formula; symmetry; system; functional; remark; result; experiment
CdLi2SSeSnTe2; Cm; -; HSE06; -; theoretical min. direct gap 1.442 eV; -
MoP; P-6m2; -2% (11-20) biaxial strain; HSE06; -; "electronic density of states near the Fermi level (within about 0.2 eV) 0.294 states/eV per atom; average Fermi velocity 7.750 10⁵ m/s; strain-induced change in total energy 19.49 meV/atom; mean biaxial stress (tension positive) -11.17 GPa"; -
GeO2; P1; -; r2SCAN; without LO-TO splitting; maximum zone-center phonon frequency (no LO-TO splitting) 1009 cm⁻¹; GeO2 (rutile-type, P42/mnm): highest zone-centre phonon 873 cm⁻¹ (300 K, micro-Raman spectroscopy)
Ba2LaO6Ru; P-1; +0.5% (100) biaxial strain; r2SCAN; not the ground state; magnetic moment per atom 0.3 μB per atom; -
Ba2Bi3; Immm; -; WC; doubtful: it includes the strain energy of another functional's geometry; ΔH_f -0.8 eV/atom; -
TaNb3RuN5; P3m1; -; PBEsol; -; V/N 11 Å³ per atom; -
BiNbO4; Pbcn; -; HSE06; -; theoretical bandgap 3.6 eV; BiNbO4 (phase not stated): band gap 2.6 eV
ordered Si0.5Ge0.1Sn0.4; R3m; -; rev-vdW-DF2; -; ΔH_f 0.1 eV/atom; -